crystal & symmetry & system & method & result & observed \\
\hline
IrNbSi & F-43m & - & LDA & electron effective mass 0.18 m_0 & - \\
Cu4Ti3 & I4/mmm & ε_[001] = -2.4%, uniaxial & SevenNet-l3i5 (machine-learned potential) & atomic volume 13.9 Å³ per atom & unstrained Cu4Ti3 (I4/mmm): volume = 13.86 Å³/atom (diffraction) \\
C2Cl6Zn & P21/c & at 2 GPa & LDA & theoretical direct gap E_g,dir 3.345 eV & - \\
CrBaS2 & P4/nmm & ↑↑↓↓ spin order & PBEsol & magnetic moment per atom 0.00 μ_B/atom & - \\
TaSiGe & P3112 & uniaxial [0001] strain of -2.4%, laterally clamped & r²SCAN+SOC & N(E) within ~0.2 eV of E_F 0.306 states/eV per atom; ΔE vs. the undeformed cell 13.38 meV atom⁻¹; uniaxial normal stress (compression negative) -12.33 GPa & - \\
CdPb2SSe2 & I4mm & (001) plane strained biaxially by -0.8% & PET-MAD-S 1.6 (machine-learned potential) & ΔE vs. the undeformed cell 1.242 meV atom⁻¹; mean in-plane stress σ_∥ (positive = tensile) -0.957 GPa & - \\
HgSnSeTe & I-4m2 & - & PBEsol & ρ 8.173 g/cm3; ⟨d_NN⟩ 2.905 Å; cell length a 5.985 Å; lattice parameter c 11.93 Å; average distance from the Hg site to its 6 nearest neighbors 2.990 Å & - \\
MnSr3N3 & P63/m & (0001) plane strained biaxially by -1% & r2SCAN & magnetic moment per atom 0.20 μ_B/atom & - \\